First-principles data

We ran PET-OMat-S (machine-learned potential) on the (11-20) facet of ZnSnN₂ (space group P3m1, No. 156) (5.1 Å thick) and found that its surface formation energy is 1.21 J/m2.
When AlGa₃P₂As₂ (space group Pm, No. 6) is calculated with GFN1-xTB (tight binding), the V/N is 22.7 Å³/atom.
We ran HSE06@PBE on a sheet of ordered W₀.₅Mo₀.₅Se₂ (space group Pmma, No. 51) (N = 2 layers) and found that its calculated energy gap is 1.65 eV. Measurements on W0.5Mo0.5Se2 (monolayer, P63/mmc) find an optical gap of 1.57 eV (monolayer, 300 K, photoluminescence).
We ran PBE+D3 on a neutral vacant Mg site in Li₂MgPb (space group P6₃/mmc, No. 194) (24-atom simulation cell, with respect to the elemental phases) (remark: doubtful: it includes the strain energy of another functional's geometry) and found that its energy of formation is 0.99 eV.
We ran PBE+D3(BJ) on CdZn3SeSTe2 (space group Cm) and found that its V/N is 26.2 Å³/atom.
We ran rev-vdW-DF2 on a neutral S vacancy (site 4 of 4) in WMo3S4Se4 (space group Pm) (24-atom cell) and found that its mean radial shift ⟨Δr⟩ of the defect's first neighbours (negative if inward) is -0.019 Å and its largest displacement of a host atom is 0.039 Å.
When ordered In₀.₂Ga₀.₈As (space group Imm2, No. 44) is calculated with SevenNet-l3i5 (machine-learned potential), the min. optical phonon freq. at Γ (imag. as negative) is 54.85 cm^-1.
We ran HSE06 on TaCrN₂ (space group P3m1, No. 156) and found that its calculated energy gap is 0.00 eV.
We ran MACE-MPA-0 (machine-learned potential) on a Sb substitutional on Ge (site 1 of 5) in ordered Sn₀.₅Ge₀.₅ (space group Cm, No. 8) (1 in every 15 substituted) and found that its substitution energy is 0.04 eV.
We ran r2SCAN on a Si substitutional on Ga (site 2 of 2) in ordered Ga₀.₅Al₀.₅As (space group Cm, No. 8) (1 in every 9 substituted) and found that its substitution energy is 1.87 eV.
When the (110) facet of AuAlGa (space group F-43m, No. 216) (8.5 Å thick) is calculated with PBEsol, the electron work function is 4.69 eV.
We ran PBEsol on a Si substitutional on B (site 6 of 8) in B₈N₇P (space group Pm, No. 6) (x_Si = 12.5%) and found that its N(E) within ~0.4 eV of E_F is 0.086 states/eV per atom.
We ran SevenNet-l3i5 (machine-learned potential) on Sn₂Ge₃Se₂S₃ (space group Cm, No. 8) and found that its V/N is 25.5 Å³/atom.
We ran PBEsol on a (100) film of TiGa₃ (~8 Å thick) and found that its electron work function is 4.43 eV.
We ran PBE+D2 on a (10-10) film of NiTe (about 14 Å thick, with Se for the outermost Te) and found that its N(E) within ~0.2 eV of E_F is 0.632 states/eV per atom.
We ran PBE on the (11-20) facet of LuGaO₃ (space group R3c, No. 161) (10.8 Å thick) and found that its conduction band minimum below the vacuum level is 3.94 eV.